With r²SCAN+rVV10, we obtain for monoclinic BaAg2SiTeS3 (space group Cm, No. 8) a calculated bandgap of 1.24 eV. With r²SCAN+rVV10, we obtain for monoclinic CsCdSbS3 (space group P21/m, No. 11) a calculated bandgap of 1.78 eV. Calculations on tetragonal Zr2TiZn5 (space group I4/mmm, No. 139) with DFT (r2SCAN) yield a calculated bandgap of 0.00 eV. As measured, Ca3WO6 (P21/c) has a band gap of 3.6 eV (powder, diffuse reflectance). Calculations on monoclinic Ca3WO6 (space group P21/c, No. 14) with hybrid DFT (HSE06) yield a calculated bandgap of 4.70 eV. Calculations on orthorhombic VPd2Pt5 (space group Pbam, No. 55) with DFT (r2SCAN) yield a calculated bandgap of 0.00 eV. Calculations on monoclinic Ra2HIO6 (space group Cm, No. 8) with hybrid DFT (HSE06) yield a calculated bandgap of 4.10 eV. Calculations on orthorhombic TlUSeS2 (space group Pmmn, No. 59) with hybrid DFT (HSE06) yield a calculated bandgap of 0.53 eV. Calculations on orthorhombic Rb2HfSe3 (space group Cmcm, No. 63) with hybrid DFT (HSE06) yield a calculated bandgap of 2.29 eV. With hybrid DFT (HSE06), we obtain for monoclinic Cd(BF4)Br (space group C2/m, No. 12) a calculated bandgap of 4.70 eV. Calculations on monoclinic Mg8RuZn2 (space group C2/m, No. 12) with DFT (r2SCAN) yield a calculated bandgap of 0.00 eV. Calculations on rhombohedral HgAs (space group R-3m, No. 166) with hybrid DFT (HSE06) yield a calculated bandgap of 0.27 eV. With hybrid DFT (HSE06), we obtain for EuRhH5 (space group P212121) a calculated bandgap of 1.25 eV. With hybrid DFT (HSE06), we obtain for triclinic C12H24N2O6S2V (space group P1, No. 1) a calculated bandgap of 4.15 eV. With hybrid DFT (HSE06), we obtain for monoclinic Tl2IrI2Br4 (space group C2/m, No. 12) a calculated bandgap of 0.78 eV. With DFT (r2SCAN), we obtain for Pd4AuAl (space group C2/m) a calculated bandgap of 0.00 eV. Measurements on AgI (P63mc) find a band gap of 2.8 eV. With hybrid DFT (HSE06), we obtain for tetragonal AgI (space group P4/nmm, No. 129) a calculated bandgap of 2.38 eV. With hybrid DFT (HSE06), we obtain for tetragonal SrH2Br4 (space group I-42d, No. 122) a calculated bandgap of 5.39 eV. With hybrid DFT (HSE06), we obtain for monoclinic K2GeSi6O15 (space group Cc, No. 9) a calculated bandgap of 6.51 eV. Experiment gives CuRhO2 (R-3m) an optical gap of 1.9 eV (roughly, at an unstated temperature, by diffuse reflectance, on a powder). Calculations on hexagonal CuRhO2 (space group P63/mmc, No. 194) with hybrid DFT (HSE06) yield a calculated bandgap of 2.25 eV. With DFT (r2SCAN), we obtain for cubic Ca5B3N6 (space group Im-3m, No. 229) a calculated bandgap of 0.00 eV. With hybrid DFT (HSE06), we obtain for monoclinic Rb3CaV2O8 (space group C2/m, No. 12) a calculated bandgap of 2.30 eV. With hybrid DFT (HSE06), we obtain for monoclinic Sr2B5O9(OH) (space group P21/c, No. 14) a calculated bandgap of 6.60 eV. Calculations on orthorhombic KGdThTe6 (space group Amm2, No. 38) with hybrid DFT (HSE06) yield a calculated bandgap of 0.39 eV. Calculations on tetragonal Th2N2Po (space group I4/mmm, No. 139) with hybrid DFT (HSE06) yield a calculated bandgap of 1.96 eV.